First-principles data

YTiF6 in Fm-3m by PBEsol+SOC -> magnetic moment 0.12 μB/atom
Mn6Fe3Co2Ni in Cm, +1.5% biaxial strain in the (001) plane, other dimensions held by r2SCAN -> computed band gap 0.00 eV
InHf<sub>2</sub>N in #166, uniaxially strained by -1% along [11-20] by PET-OMat-S (machine-learned potential) -> volume 16.9 Å³/atom
C11H7N in P21 by PET-MAD-S 1.6+D3(BJ) (machine-learned potential) -> volume 10.0 Å³/atom [expt.: volume 10.20 Å³/atom (100 K, diffraction)]
CsZnBi in P4/nmm by r2SCAN+rVV10 -> computed band gap 0.00 eV
Zn3V2O8 in R-3m, +2% biaxial strain in the (0001) plane, other dimensions held by r2SCAN -> energy relative to the unstrained cell 7.798 meV/atom, mean in-plane stress, positive in tension 5.389 GPa
lithium aluminum selenide in No. 122, -2.4% uniaxial deformation along [100] by SCAN -> hole mass (harmonic mean over directions) 0.631 m_e
AgPS<sub>3</sub> in #71 by PET-OMat-S (machine-learned potential) -> lowest optical phonon at the zone centre (negative if imaginary) -89.00 cm⁻¹